Simulation summary

crystal & space group & system & method & remark & result & measured \\
\hline
AlBP$_2$ & #160 & - & PBE & - & effective mass of electrons 0.34 mₑ & - \\
CaMg2Bi2 & P-3m1 & - & PBEsol & - & calculated smallest valence-to-conduction band gap at the same k-point 0.510 eV & - \\
AlSc$_3$N$_4$ & #139 & +1% biaxial strain in the (001) plane & LDA & doubtful: the gap is so narrow that the bands may be inverted & direction-averaged hole mass m$_h$ (harmonic mean) 0.329 mₑ & - \\
2H-carborundum & - & +3% biaxial strain in the (0001) plane, other dimensions held & r²SCAN+D4 & - & strain energy per atom 34.26 meV/atom; average in-plane stress (tensile positive) 16.97 GPa & - \\
Cs3KBr4 & Pm-3m & - & PBE & - & isotropic aggregate V$_S$ 1.295 km s⁻¹; Debye temperature derived from elastic moduli 118.3 K & - \\
matlockite (PbFCl) & P4/nmm & - & PBEsol & without LO-TO splitting & highest-frequency Γ mode without LO–TO splitting 288 cm^-1 & - \\
γ-CuTi-type AgZr & - & +3.6% uniaxial strain along [110] & PBEsol & - & average transverse strain -0.977 % & - \\
B2 AuMg & #221 & - & MACE-MPA-0 (machine-learned potential) & - & atomic volume 18.0 Å^3/atom & volume = 17.31 Å³/atom (diffraction) \\